Computed values

At the MEAM (force field) level, cubic intermetallic MnFe3 in Pm-3m, No. 221 shows a frequency of the lowest Γ-point optical mode (negative values denote imaginary frequencies) of 129.1 cm^-1. At the DFT (PBE) level, hexagonal YRu3Si2 (yttrium ruthenium silicide) in P6/mmm, No. 191 shows a DOS within ~0.2 eV of E_F of 0.916 states/eV per atom. At the DFT-LDA level, KLiTa2O6 in C2 (-1% biaxial strain in the (010) plane) shows a hole effective mass (harmonic mean over directions) of 1.528 m_e. At the DFT (PBE) level, orthorhombic W2MoN3 (tungsten molybdenum nitride) in Amm2, No. 38 shows an a of 2.888 Å, a cell length b of 2.872 Å, a lattice constant c of 14.94 Å, a density ρ of 13.55 g/cm3, an average nearest-neighbor distance of 2.186 Å and a min. N–1NN distance of 2.165 Å. Experimentally, AlP (F-43m) has a bulk modulus of 95 GPa. According to DFT-LDA, zinc-blende AlP in F-43m, No. 216 has a bulk elastic modulus of 89 GPa. According to rev-vdW-DF2, hexagonal WAsI in P-6m2, No. 187 (constrained to the WPI lattice) has an average nearest-neighbor distance of 2.662 Å and an average distance from the As site to its 3 nearest neighbors of 2.540 Å. According to DFT (PBE), rhombohedral Al3InGaN5 (aluminum indium gallium nitride) in R3m, No. 160 (remark: doubtful: it includes the strain energy of another functional's geometry) has a heat of formation of -0.58 eV atom⁻¹. According to MACE-MPA-0 (machine-learned potential), cubic HfSr2GeO6 in Fm-3m, No. 225 has a v_L (polycrystal) of 6.589 km/s, an isotropic aggregate V_S of 3.813 km/s and a Debye temperature Θ_D from the average sound velocity of 541.3 K. At the SevenNet-l3i5 (machine-learned potential) level, tetragonal SnBaO2S in P4/mmm, No. 123 shows a volume per atom of 18.5 A^3/atom. As measured, TlBiS2 (R-3m) has a volume of 26.59 Å³/atom (295 K, diffraction). At the DFT (r2SCAN) level, rhombohedral TlBiS2 (thallium bismuth sulfide) in R-3m, No. 166 shows a volume per atom of 27.3 A^3/atom. According to DFT-LDA, orthorhombic CoNi2Si6 (cobalt nickel silicide) in Cmcm, No. 63 has a volume per atom of 12.5 A^3/atom. At the DFT-LDA level, PbCuS2 in P4/mmm (on the lattice of PbCuSe2) shows a DOS within ~0.2 eV of E_F of 0.674 states/eV per atom and an average electron speed at the Fermi level of 4.455 10⁵ m/s. According to rev-vdW-DF2, orthorhombic SnTe (tin telluride) in Cmcm, No. 63 (uniaxially strained by -0.5% along [100]) has a longest Te bond length in the first coordination shell of 3.206 Å and an avg. transverse strain ε_T of 0.174 %. At the DFT (PBEsol) level, tetragonal Ru4HfTiSi4 (ruthenium hafnium titanium silicide) in P4/mmm, No. 123 shows a DOS within ~0.2 eV of E_F of 0.514 states/eV per atom. According to DFT (r2SCAN), tetragonal HgInGaTe4 (mercury indium gallium telluride) in I-4, No. 82 (+2.25% biaxial strain in (001), no Poisson relaxation) has a hole effective mass (harmonic mean over directions) of 0.230 m_e, a strain energy E_s of 5.895 meV per atom and a ⟨σ_∥⟩ (tension positive) of 1.139 GPa. At the PET-OMat-S (machine-learned potential) level, orthorhombic CsAuO2 (cesium gold oxide) in Cmcm, No. 63 shows a volume per atom of 25.8 A^3/atom. According to MACE-MPA-0 (machine-learned potential), rhombohedral PbB2SnO6 in R-3, No. 148 has a heat of formation of -2.14 eV atom⁻¹. At the DFT (r2SCAN) level, Cu2GaAlO4 in P-3m1 shows a heat of formation of -1.89 eV atom⁻¹. According to PBE0, tetragonal InTlClBr in P4mm, No. 99 (uniaxial [001] strain of +2%, laterally clamped) has a theoretical smallest valence-to-conduction band gap at the same k-point of 3.180 eV. At the DFT (PBE) level, Ga3SbPAs in P3m1 shows a theoretical E_gap of 0.00 eV. According to DFT (PBEsol), CsKBr2 in P-3m1 (+0.75% biaxial strain in the (0001) plane) has an a of 4.760 Å, a lattice constant c of 8.354 Å, a density ρ of 3.361 g/cm3, an average nearest-neighbor distance of 3.396 Å, a min. K–1NN distance of 3.337 Å and a longest K bond length in the first coordination shell of 3.337 Å. At the MS2 level, orthorhombic PdCoGeSi in Pmm2, No. 25 (constrained to the CoNiGeSi lattice) (remark: doubtful) shows a spin polarization near the Fermi level of -36.07 %. As measured, AgInTe2 (I-42d) has a formation enthalpy of -123 kJ/mol, or -0.3187 eV/atom. At the DFT-LDA level, rhombohedral AgInTe2 (silver indium telluride) in R-3m, No. 166 (remark: doubtful: it includes the strain energy of another functional's geometry) shows a heat of formation of -0.19 eV atom⁻¹. According to SevenNet-l3i5 (machine-learned potential), tetragonal BaPbSn2Se6 (barium lead tin selenide) in P4/mmm, No. 123 has a volume per atom of 29.2 A^3/atom. According to DFT (PBE), monoclinic Ga4PAs2Sb in Pm, No. 6 has an a of 5.798 Å, a cell length b of 4.101 Å, a lattice constant c of 8.224 Å, a density ρ of 4.937 g/cm3, an average nearest-neighbor distance of 2.469 Å and an interaxial angle β in the conventional cell of 90.04 °. At the LAK level, orthorhombic TlTaS3 (thallium tantalum sulfide) in Pnma, No. 62 (remark: doubtful: it includes the strain energy of another functional's geometry) shows a heat of formation of -1.03 eV atom⁻¹. According to DFT (PBEsol), a two-dimensional (2D) nanosheet of ordered SnS0.5Se0.5 has an average in-plane Young's modulus of the sheet of 37.74 N/m. According to PET-MAD-S 1.6+D3(BJ) (machine-learned potential), trigonal Sn4HfS8Se2 in P3m1, No. 156 has a bulk elastic modulus of 37 GPa. At the MACE-MPA-0 (machine-learned potential) level, In6SiS in P-6m2 (remark: without LO-TO splitting) shows a maximum zone-center phonon frequency (no LO-TO splitting) of 268 cm^-1. As measured, Ag (Fm-3m) has a shear modulus of 28 GPa (single crystal), a Young's modulus of 81 GPa, a C11 of 122.2 GPa, a C12 of 93.4 GPa (A1, single crystal, 298 K, adiabatic), a C44 of 46.12 GPa (300 K, adiabatic) and a Poisson's ratio of 0.37 (fcc). According to CHGNet 0.3.0 (machine-learned potential), fcc Ag has a G_VRH of 16.84 GPa, a Hill Young's modulus E_H of 46.96 GPa, a C11 of 87.57 GPa, a C12 of 66.98 GPa, a C44 of 23.42 GPa and a Poisson's ratio from the Hill-averaged bulk and shear moduli of 0.394. At the DFT (PBEsol) level, TiPtCuAl3 in Amm2 shows a theoretical E_gap of 0.00 eV. At the DFT (PBE) level, trigonal TiSnSe (titanium tin selenide) in P3m1, No. 156 shows a frequency of the lowest Γ-point optical mode (negative values denote imaginary frequencies) of 70.18 cm^-1.